With r²SCAN, we obtain for orthorhombic caesium lead bromide (Pnma) a CBM effective mass of 0.71 m₀.
With r²SCAN, we obtain for rhombohedral Ti4W2AlSn (R-3m) a DOS within ~0.2 eV of E_F of 0.444 states/eV per atom.
With GGA-PBE, we obtain for trigonal Ga3AlAs4 (P3m1) (pressurized to 3 GPa) a CBM effective mass of 0.05 m₀.
With RPBE, we obtain for orthorhombic MgZn2O3 (Cmc2_1) (ordered Cmc21 structure with 33% unlike-atom pairs) a calculated minimum direct energy gap of 1.528 eV. In experiments on MgZn2O3 (alloy, P63mc), the band gap is 3.99 eV (film, optical transmission).